With DFT-PBEsol, we obtain for NbTaO5 in Pm ((001) biaxial strain, ε = +1.5%) a calculated minimum vertical band gap of 2.102 eV.
With MACE-MPA-0 (machine-learned potential), we obtain for CdBa2TeS6 in I4/m (P = 4.5 GPa) a cell volume per atom of 25 Å³/atom.
With PBE0@PBE, we obtain for SnHfLaNaO6 in I-4 (-1.6% [110] uniaxial strain) a calculated minimum vertical band gap of 7.034 eV.
With MACE-MPA-0 (machine-learned potential), we obtain for Pt2MoNb in Pm ((001) biaxial strain, ε = -1%) a total energy per atom referenced to zero strain of 3.321 meV/atom and an average of the two in-plane principal stresses (tension taken as positive) of -3.374 GPa.
Calculations on cubic ZnS with DFT-PBE yield a calculated E_gap of 2.0 eV. Experiment gives ZnS (F-43m) a band gap of 3.84 eV (β, zincblende).
Calculations on α-PbCsI3 in Pm-3m with DFT-PBEsol yield a bulk elastic modulus of 17 GPa. Experiment gives PbCsI3 (Pnma) a bulk modulus of 14 GPa (powder, synchrotron XRD in a diamond anvil cell).
With DFT-PBE, we obtain for Cu2AgPt in R3m a calculated E_gap of 0.0 eV.
With DFT-PBE, we obtain for Ni2Fe5 in C2/m (remark: doubtful: it includes the strain energy of another functional's geometry) a formation energy per atom of 0.1 eV atom⁻¹.
With revTPSS, we obtain for HfGeO4 in R-3m a conduction-band effective mass of 0.35 mₑ.
With PET-MAD-S 1.6 (machine-learned potential), we obtain for Ag2KCs3Sb2 in Pm ((001) biaxial strain, ε = -1.5%) a total energy per atom referenced to zero strain of 0.973 meV/atom and an average of the two in-plane principal stresses (tension taken as positive) of -0.265 GPa.
With DFT-PBE, we obtain for HfSiO4 in P2 a mh* (harmonic average over directions) of 2.342 mₑ.
Calculations on face-centered cubic Zr with DFT (LDA) yield a N(E) within ~0.2 eV of EF of 1.526 states/eV per atom, a ⟨vF⟩ of 4.824 10⁵ m/s, a direction-averaged ωp of 6.613 eV and a ρ0λ averaged over transport directions of 5.821 10⁻¹⁶ Ω m².
Calculations on ordered Si0.5Ge0.5 in P2/c ((001) biaxial strain, ε = +3%) with PET-MAD-S 1.6 (machine-learned potential) yield a total energy per atom referenced to zero strain of 15.35 meV/atom and an average of the two in-plane principal stresses (tension taken as positive) of 4.598 GPa.
Calculations on SnGeSSe in P3m1 with DFT-PBEsol yield a calculated E_gap of 0.0 eV.
With GLLB-SC, we obtain for ordered GeS0.5Se0.5 in P2_1/m (+0.75% [010] uniaxial strain) a mh* (harmonic average over directions) of 0.518 mₑ.
Calculations on TiTaHfN3 in Imm2 with SevenNet-0 (machine-learned potential) yield a lowest zone-centre optic mode frequency (negative when imaginary) of -49.21 1/cm.
Calculations on tetragonal zircon VBiO4 in I4_1/amd (P = 3 GPa) with DFT-PBEsol yield a calculated minimum vertical band gap of 2.378 eV.
With PET-OMat-S (machine-learned potential), we obtain for TaHf2ZrSi8 in C222 a lowest zone-centre optic mode frequency (negative when imaginary) of 92.53 1/cm.
With DFT (LDA), we obtain for GaZnCuSb2 in Pmmm (remark: doubtful: it includes the strain energy of another functional's geometry) a formation energy per atom of 0.3 eV atom⁻¹.
With PET-OMAD-S (machine-learned potential), we obtain for Sc2Pt3Si2 in Pbam (+0.75% biaxial strain in the (010) plane) a total energy per atom referenced to zero strain of 1.838 meV/atom and an average of the two in-plane principal stresses (tension taken as positive) of 2.433 GPa.
With PBE+D3(BJ), we obtain for ordered GaTe0.75Se0.25 in P3m1 (uniaxially strained by +3% along [0001], zero transverse strain) a calculated E_gap of 0.5 eV.
Calculations on RuIrO4 in P-421m (+3% biaxial strain in the (110) plane) with DFT-r2SCAN (remark: doubtful) yield a total energy per atom referenced to zero strain of 38.71 meV/atom.
Calculations on 4H-Ge in P6_3/mmc (-4.5% (0001) biaxial strain, out-of-plane dimension fixed) with DFT-PBE yield a mean nearest-neighbour (NN) spacing of 2.412 Å, a shortest Ge nearest-neighbour distance of 2.412 Å and a maximum distance from Ge to its first-shell neighbors of 2.467 Å.
With DFT-r2SCAN, we obtain for NiCoPtSi6 in I4mm (P = 6 GPa) a N(E) within ~0.2 eV of EF of 0.118 states/eV per atom.